First-principles data

Crystal & Space group & Case & Method & Remark & Result & experiment \\
\hline
1T-niobium diselenide & P3̄m1 & (0001) biaxial strain, ε_∥ = -1.5%, ε_⊥ = 0 & PBE+D3(BJ) & - & near-Fermi-level density of states (DOS, window half-width ≈ 0.2 eV) 0.514 states/eV per atom; mean Fermi speed 5.559 10⁵ m/s; strain energy E_s 5.745 meV atom⁻¹; mean in-plane stress σ_∥ (positive = tensile) -2.950 GPa & - \\
ScInO3 & R32 & -1.5% biaxial strain in the (0001) plane & RPBE & - & strain energy E_s 5.575 meV atom⁻¹; mean in-plane stress σ_∥ (positive = tensile) -4.597 GPa & - \\
ordered Ge₀.₇₅Si₁.₂₅C & Pm & 15 GPa & MS2 & - & calculated energy band gap 0.00 eV & - \\
CuAlSSe & R3m & - & DFT (PBE) & - & calculated energy band gap 0.33 eV & - \\
MoGeSi & I4mm & +1% biaxial strain in the (001) plane & DFT (PBEsol) & - & atomic volume 14.6 A^3/atom & - \\
Na₄AgCl₅ & Immm & uniaxially strained by -1.5% along [010] & DFT (PBE) & - & a-axis length 4.037 angstrom; unit-cell parameter b 5.579 angstrom; unit-cell parameter c 20.06 angstrom; crystallographic density D_x 2.773 g/cm³; mean distance to the closest neighbouring atom 2.789 angstrom; shortest center-to-vertex distance in the Na coordination polyhedron 2.789 angstrom & - \\
In2GaAlS6 & P-6m2 & - & DFT (PBE) & - & G_VRH 29.08 GPa; Young's modulus E in the Hill approximation 77.17 GPa; elastic stiffness coefficient c11 107.9 GPa; elastic stiffness coefficient c12 72.86 GPa; elastic stiffness coefficient c13 42.50 GPa & - \\
BaTiTe₂H₂ & Pmm2 & - & SevenNet-0 (machine-learned potential) & without LO-TO splitting & highest Γ-point phonon frequency 1822 cm⁻¹ & - \\
tetragonal BaTiO3 & P4mm & - & PW91 & doubtful & hole effective mass (harmonic mean over directions) 1.220 m_e & - \\
Sn₂AlTaO₆ & P4/mmm & - & DFT (PBE) & - & hole effective mass (harmonic mean over directions) 0.371 m_e & - \\
ZnAl₄ & R3̄m & - & DFT (PBE) & - & crystallographic density D_x 3.541 g/cm³; mean distance to the closest neighbouring atom 2.822 angstrom; a-axis length 2.846 angstrom; unit-cell parameter c 34.75 angstrom; avg. NN distance at the Zn site (12 neighbors) 2.826 angstrom & - \\
BaB3C5 & Amm2 & - & DFT (PBEsol) & - & near-Fermi-level density of states (DOS, window half-width ≈ 0.2 eV) 0.071 states/eV per atom & - \\
Ba2PbSn3O9 & P4/mmm & - & mBJ & doubtful & hole effective mass (harmonic mean over directions) 1.816 m_e & - \\
RuNbS₄ & - & freestanding sheet & revPBE & - & near-Fermi-level density of states (DOS, window half-width ≈ 0.2 eV) 0.322 states/eV per atom & - \\
hexagonal La2O3 & P-3m1 & -2% biaxial strain in the (0001) plane & WC & - & hole effective mass (harmonic mean over directions) 1.319 m_e & - \\
VSn₂PtS₈ & - & freestanding sheet & DFT (PBE) & - & near-Fermi-level density of states (DOS, window half-width ≈ 0.2 eV) 0.260 states/eV per atom; spin polarization near E_F 99.80 %; largest single-site spin moment (m_max) 0.919 μ_B & - \\
ordered CaZr₀.₅Ti₀.₅O₃ & Fm3̄m & constrained to the Sr₂ZrTiO₆ lattice & DFT (PBE) & - & mean distance to the closest neighbouring atom 2.161 angstrom; avg. NN distance at the Ca site (12 neighbors) 2.868 angstrom & - \\
PbSb & P6/mmm & - & r2SCAN+rVV10 & - & atomic volume 30.0 A^3/atom & - \\
hexagonal-diamond germanium & - & 1.5 GPa & GFN1-xTB (tight binding) & without LO-TO splitting & highest Γ-point phonon frequency 240 cm⁻¹ & Ge (4-layer polytype, P63/mmc) at ambient pressure: highest zone-centre phonon 299 cm⁻¹ (powder, Raman) \\
cubic perovskite potassium manganese fluoride & - & - & DFT (PBEsol) & - & crystallographic density D_x 3.483 g/cm³; mean distance to the closest neighbouring atom 2.252 angstrom; a-axis length 4.160 angstrom; avg. NN distance at the K site (12 neighbors) 2.942 angstrom & density 3.42 g/cm³ (perovskite), a = 4.19 Å (perovskite, cubic or pseudocubic perovskite cell) \\
GeBiSbTe₄ & R3m & uniaxially strained by +1.6% along [11̄00] & DFT-LDA & doubtful & near-Fermi-level density of states (DOS, window half-width ≈ 0.2 eV) 0.246 states/eV per atom & - \\
TiPtSe4 & P2/m & - & rev-vdW-DF2 & - & near-Fermi-level density of states (DOS, window half-width ≈ 0.2 eV) 0.336 states/eV per atom & - \\
TaNbO5 & P2/m & +1.2% biaxial strain in the (001) plane & HSE06@PBE & - & calculated energy band gap 4.53 eV & - \\
Cs₂PtC₂ & P3̄m1 & (101̄0) biaxial strain, ε_∥ = -2.25%, ε_⊥ = 0 & DFT (r2SCAN) & - & mean distance to the closest neighbouring atom 2.199 angstrom; shortest center-to-vertex distance in the C coordination polyhedron 1.258 angstrom; maximum first-shell C–neighbour separation r_max 1.258 angstrom & - \\